SnSi₃Ge₄ (Pmm2) was studied in GFN1-xTB (tight binding), where its atomic volume equals 24.1 Å^3/atom.

Within DFT (PBE), Al₃PNSb (Imm2) (at the lattice parameters of Ga₃PNSb) is found to have an average DOS within approximately ±0.2 eV of the Fermi level of 0.226 states/eV per atom.

Within DFT (PBEsol), Cu₂InGaO₄ (P-3m1) (under biaxial strain of -2.4% in the (0001) plane) is found to have an out-of-plane strain normal to (0001) of 1.289 %.

Ti₂CoAuP₂ (Pmn2₁) was studied in PET-OMat-S (machine-learned potential), where its VRH shear modulus G equals 44.78 GPa and its Hill-averaged Young's modulus equals 120.7 GPa.

vacancy-ordered double perovskite Cs2SnBr6 (Fm-3m) was studied in PET-OMat-S (machine-learned potential), where its atomic volume equals 39.8 Å^3/atom.

33R-SiC was studied in MEAM (force field), where its atomic volume equals 10.4 Å^3/atom. As measured, SiC (P3m1) has a volume of 10.33 Å³/atom (diffraction).

C (R-3) was studied in DFT (PBEsol), where its lowest zone-centre optic mode frequency (negative when imaginary) equals 720.5 1/cm.

Within r2SCAN meta-GGA, Ag₃Cr₂NiO₆ (C2/m) is found to have a net spin moment of 0.58 μB/atom.

TaWMoP₃ (P-6m2) (P-6m2 ordered phase, 14% dissimilar pairs) was studied in DFT (PBE) (remark: doubtful: it includes the strain energy of another functional's geometry), where its ΔE vs. P3m1 order equals -0.984 meV per atom.

Ba₂N (R-3m) (pressurized to 1 GPa) was studied in DFT (PBE), where its atomic volume equals 33.7 Å^3/atom. In experiments on Ba2N (R-3m) at ambient pressure, the volume is 35.03 Å³/atom (293 K, diffraction).

Within DFT (PBE), Al₃P₂As (I-4m2) is found to have a ΔEf of -0.58 eV atom⁻¹.

CdIn₂Se₄ (I-42m) (biaxially strained by +2.4% in the (001) plane, cell otherwise fixed) was studied in DFT (PBEsol), where its strain energy per atom equals 6.903 meV per atom and its mean in-plane stress (negative in compression) equals 1.634 GPa.